DFT results

[r2SCAN meta-GGA] lanarkite (Pb2SO5): total (electronic + ionic) dielectric constant = 25
[RPBE] zinc-blende gallium bismide, (110)-plane biaxial strain: -1%: mean atomic volume = 35 Å³/atom
[rev-vdW-DF2] rhombohedral molybdenum(IV) sulfide: mean atomic volume = 18 Å³/atom [lab value: volume 17.68 Å³/atom (diffraction)]
[DFT (PBEsol)] HfSTe, sheet, +1% biaxial strain in its plane: mean nearest-neighbour distance = 2.646 Å, distance between the outermost atomic planes = 3.177 Å, distance from sulfur to the closest atom in its first coordination shell = 2.528 Å, longest S–X distance (X = first-shell neighbor) = 2.528 Å
[MACE-MPA-0 (machine-learned potential)] In4AlP3As2 (R3m), -1.6% biaxial strain in the (0001) plane: energy difference ΔE with respect to the unstrained lattice = 5.699 meV atom⁻¹, half-trace of the in-plane stress tensor (compression negative) = -2.193 GPa
[DFT (PBEsol)] orthorhombic TaW (Cmmm): compression modulus = 262 GPa
[r2SCAN meta-GGA] Co3Ag (Pmmm): net magnetic moment μ = 1.4 μ_B/atom
[SevenNet-0 (machine-learned potential)] zinc-blende gallium(III) arsenide (F-43m): empirically estimated Vickers hardness = 3.988 GPa, longitudinal sound speed in the polycrystalline material = 4.305 km s⁻¹, speed of sound (shear waves, polycrystal) = 2.287 km s⁻¹, Debye temperature derived from elastic moduli = 264.6 K [lab value: Knoop hardness 7.35 GPa (300 K), longitudinal speed of sound 5.24 km/s, transverse speed of sound 3.35 km/s (300 K), Debye temperature 345 K (calorimetric, low-temperature T^3 limit of the heat capacity)]
[DFT (PBEsol)] Ag2ZnC4N4S4 (C2/c), -1.5% uniaxial strain along [100]: energy difference ΔE with respect to the unstrained lattice = 0.425 meV atom⁻¹, tension-positive uniaxial stress = -0.414 GPa
[DFT (PBE)] cubic RbNaPtI6 (F-43m) (remark: doubtful: it includes the strain energy of another functional's geometry): formation energy per atom = -0.8 eV/atom
[r2SCAN meta-GGA] cubic Cu2AuAl (Fm-3m), external pressure of 2.5 GPa: mean atomic volume = 13 Å³/atom
[DFT (PBEsol)] Li7HfO6 (R3): ρ = 4.020 g/cm³, mean nearest-neighbour distance = 1.921 Å, cell length a = 5.582 Å, c = 14.84 Å, average distance from the Hf site to its 6 nearest neighbors = 2.083 Å
[PW91] monoclinic ordered Cd0.25Zn0.75O (Cm): electron band mass = 0.10 m₀
[SevenNet-l3i5 (machine-learned potential)] monoclinic LiFeS2O8 (C2/m), (100)-plane biaxial strain: +0.75%: energy difference ΔE with respect to the unstrained lattice = 0.338 meV atom⁻¹, half-trace of the in-plane stress tensor (compression negative) = 0.589 GPa
[PET-OMat-S (machine-learned potential)] tetragonal AgIn (P4/mmm), under biaxial strain of +1% in the (100) plane, other dimensions fixed: lowest Γ-point phonon frequency excluding acoustic modes (imaginary reported as negative) = 68.62 1/cm
[PET-MAD-S 1.6 (machine-learned potential)] rhombohedral ordered Hf0.4Zr0.6N (R-3m), (0001)-plane biaxial strain: -3%: mean atomic volume = 12 Å³/atom
[GFN1-xTB (tight binding)] monoclinic ordered Si3.5Ge0.5C3 (Cm): electronic DOS in a window of about ±0.4 eV centered on the Fermi energy = 0.119 states/eV per atom
[PBE0] cubic rubidium auride (Pm-3m), (001)-plane biaxial strain: -4.5%: calculated VBM–CBM gap = 0.0 eV
[DFT (PBE)] SiSn (P63mc): mean atomic volume = 28 Å³/atom
[DFT (PBE)] Pt2Cu3Al5 (P4/mmm) (remark: doubtful): electronic DOS in a window of about ±0.2 eV centered on the Fermi energy = 0.296 states/eV per atom
[r2SCAN+D3(BJ)] rhombohedral SbI3 (R-3): directionally averaged hole effective mass (harmonic mean) = 2.178 m₀
[MS2] rhombohedral K4CdP2 (R-3m), under uniaxial strain of +1.6% in the [11-20] direction (remark: doubtful): directionally averaged hole effective mass (harmonic mean) = 2.364 m₀
[DFT (PBEsol)] monoclinic ordered Sn0.4Ge0.6Te (C2/m): distance from germanium to the closest atom in its first coordination shell = 2.954 Å, longest Ge–X distance (X = first-shell neighbor) = 3.021 Å
[DFT (PBEsol)] PbSnGeTe4, sheet, -0.8% equibiaxial in-plane strain: calculated VBM–CBM gap = 0.0 eV
[Tersoff (force field)] Ge5Si11 (Pm), -2% biaxial strain in the (010) plane: energy difference ΔE with respect to the unstrained lattice = 10.00 meV atom⁻¹, half-trace of the in-plane stress tensor (compression negative) = -3.955 GPa
[r2SCAN meta-GGA] rhombohedral Nb2Si4C5 (R-3m) (remark: doubtful: it includes the strain energy of another functional's geometry): formation energy per atom = -0.1 eV/atom
[PBE+D3(BJ)] TaZrGe2O8 (Pmm2): ρ = 6.994 g/cm³, mean nearest-neighbour distance = 1.957 Å, cell length a = 3.456 Å, cell length b = 3.518 Å, c = 10.65 Å, average distance from the Ta site to its 4 nearest neighbors = 1.950 Å
[DFT (PBEsol)] ordered Hf0.5Ti0.5SSe, sheet, uniaxial Δa/a_0 = +1.5%, with a the shortest lattice vector (remark: doubtful): work function = 5.4 eV
[r2SCAN meta-GGA] Ag (R-3m), -1.5% uniaxial strain along [1-100]: electronic DOS in a window of about ±0.2 eV centered on the Fermi energy = 0.264 states/eV per atom, average electron speed at the Fermi level = 14.02 10⁵ m/s, tension-positive uniaxial stress = -1.378 GPa
[vdW-DF-C09] tetragonal ordered In0.5Ga0.5O (P4mm) (remark: doubtful: it relaxed to a cell whose proportions differ from the given one's by over 8%): electronic DOS in a window of about ±0.2 eV centered on the Fermi energy = 0.463 states/eV per atom
[DFT (PBE)] indium zinc sulfide, sheet (remark: without LO-TO splitting): highest-frequency Γ mode without LO–TO splitting = 359 1/cm
[DFT (PBE)] orthorhombic ordered PbMgSe0.5Te1.5 (Pmmm): electronic DOS in a window of about ±0.2 eV centered on the Fermi energy = 0.069 states/eV per atom